DFT-PBEsol predicts that orthorhombic Ga2InP3 in Imm2 has a unit-cell parameter a of 3.938 Å, a cell parameter along the b axis of 11.83 Å, a unit cell dimension c of 5.592 Å, a crystal density of 4.425 g/cm3, a ⟨d_NN⟩ of 2.381 Å and a shortest interatomic distance of 2.353 Å.

DFT (r2SCAN) gives a substitutional zinc impurity at the magnesium site (site 2 of 2) in high-temperature clinoenstatite (magnesium metasilicate) in C2/c (1 of 8 replaced) a unit-cell parameter a of 10.08 Å, a cell parameter along the b axis of 8.715 Å, a unit cell dimension c of 5.311 Å, an average nearest-neighbor distance at the 6-coordinate dopant site of 2.114 Å and a volume change per atom of 0.444 %.

When NbS2Cl2 (C2/m) is measured, a = 6.278, b = 11.091, c = 6.693 Å (crystal structure determination, on the paper's own axes). PBE+D3(BJ) predicts that monoclinic NbS2Cl2 in C2/m has a unit-cell parameter a of 6.212 Å, a cell parameter along the b axis of 11.07 Å and a unit cell dimension c of 6.609 Å.

DFT (r2SCAN) gives monoclinic IrTi3Si4 in Pm a unit-cell parameter a of 4.915 Å, a cell parameter along the b axis of 3.761 Å and a unit cell dimension c of 6.219 Å.

PBE+D3(BJ) predicts that NbMoS4 in C2/m has a unit-cell parameter a of 24.38 Å, a cell parameter along the b axis of 3.232 Å, a unit cell dimension c of 5.601 Å, a crystal density of 4.900 g/cm3, a ⟨d_NN⟩ of 2.416 Å and a lattice parameter β (conventional cell) of 103.1 deg.

DFT (r2SCAN) predicts that a substitutional arsenic impurity at the phosphorus site in zinc-blende boron monophosphide (1 of 16 replaced) has a unit-cell parameter a of 4.548 Å, an average nearest-neighbor distance at the 4-coordinate dopant site of 2.044 Å and a volume change per atom of 1.039 %.

DFT-PBEsol gives tetragonal Cu5Ni in P4/mmm a unit-cell parameter a of 2.505 Å, a unit cell dimension c of 10.61 Å, a crystal density of 9.389 g/cm3, a ⟨d_NN⟩ of 2.488 Å and a shortest interatomic distance of 2.471 Å.

DFT (LDA) predicts that monoclinic MnLiKO2 in C2/m has a unit-cell parameter a of 10.68 Å, a cell parameter along the b axis of 3.335 Å and a unit cell dimension c of 8.132 Å.